compound	symmetry	system	method	remark	result	experimental value
breithauptite (NiSb)	P63/mmc	started as P63/mmc	DFT-r2SCAN	-	N(E) within ~0.2 eV of EF 0.453 states/eV per atom; average band velocity magnitude at EF 6.589 10⁵ m/s	-
NiCoTe₂	R3̄m, no. 166	-	DFT-PBEsol	-	N(E) within ~0.2 eV of EF 0.873 states/eV per atom; average band velocity magnitude at EF 4.354 10⁵ m/s	-
Cu₅Ir₃	Cmm2, no. 35	same cell size and shape as Ir₃Co₅	DFT-PBE	-	N(E) within ~0.2 eV of EF 0.677 states/eV per atom	-
Al₂Li₃	R3̄m, no. 166	(0001) plane strained biaxially by +1%	SCAN	-	N(E) within ~0.2 eV of EF 0.189 states/eV per atom	-
GeSiCSn	Cm, no. 8	under 20 GPa	DFT-r2SCAN	-	N(E) within ~0.2 eV of EF 0.225 states/eV per atom	-
Fe₂In₂CSe	P4mm, no. 99	biaxially strained by +1.6% in the (001) plane, cell otherwise fixed	DFT-PBEsol	-	N(E) within ~0.2 eV of EF 0.526 states/eV per atom; E_strained − E_unstrained 6.391 meV atom⁻¹; average in-plane normal stress (+ tensile, − compressive) 3.696 GPa	-
Zr₂Ge₂PF	P4mm, no. 99	-	rev-vdW-DF2	doubtful	N(E) within ~0.2 eV of EF 0.292 states/eV per atom	-
CrLaAsS	P4/nmm, no. 129	-	DFT-PBEsol	-	N(E) within ~0.2 eV of EF 0.234 states/eV per atom; largest local magnetic moment (spin contribution) 2.821 Bohr magnetons	-
Sn₂VSe₆	P3̄m1, no. 164	shear strain of +2.25% between the [112̄0] and [0001] directions	PBE+D3(BJ)	-	N(E) within ~0.2 eV of EF 0.366 states/eV per atom; spin polarization near the Fermi level 69.00 %; largest local magnetic moment (spin contribution) 1.451 Bohr magnetons; E_strained − E_unstrained 0.446 meV atom⁻¹; shear stress component 0.269 GPa	-
Hf₂Sr₂SiCl₅	Immm, no. 71	-	vdW-DF2	doubtful	N(E) within ~0.2 eV of EF 0.330 states/eV per atom	-
ordered ScSe₀.₇₅S₀.₂₅	Pm3̄m, no. 221	-	rev-vdW-DF2	doubtful	N(E) within ~0.2 eV of EF 0.542 states/eV per atom	-
iron(II) selenide (FeSe)	-	nanosheet, +1% equibiaxial in-plane strain	DFT-PBEsol	doubtful	N(E) within ~0.2 eV of EF 0.658 states/eV per atom; E_strained − E_unstrained 1.843 meV atom⁻¹; average in-plane stress (tensile positive) 0.861 N/m	-
SnNi₂Au	Fm3̄m, no. 225	same cell size and shape as PdNi₂Sn	revPBE	-	N(E) within ~0.2 eV of EF 0.559 states/eV per atom; average band velocity magnitude at EF 6.320 10⁵ m/s; largest local magnetic moment (spin contribution) 0.000 Bohr magnetons	-
nickel monoaluminide (NiAl)	P4/mmm, no. 123	same cell size and shape as TiAl	DFT-PBE	-	N(E) within ~0.2 eV of EF 0.680 states/eV per atom; average band velocity magnitude at EF 4.371 10⁵ m/s; shear modulus (VRH average) 22.02 GPa; polycrystalline Young's modulus (Hill) 52.38 GPa; elastic stiffness c11 116.4 GPa; elastic stiffness c12 -1.60 GPa	unstrained NiAl (Pm-3m): shear modulus 76 GPa, Young's modulus 183.1 GPa (ultrasonic pulse-echo)
GaIn₃Ag₃Au	Amm2, no. 38	(010) plane strained biaxially by -3%	rSCAN	-	N(E) within ~0.2 eV of EF 0.334 states/eV per atom	-
MoTa	Cmmm, no. 65	-	RPBE	-	N(E) within ~0.2 eV of EF 0.674 states/eV per atom; average band velocity magnitude at EF 6.903 10⁵ m/s	-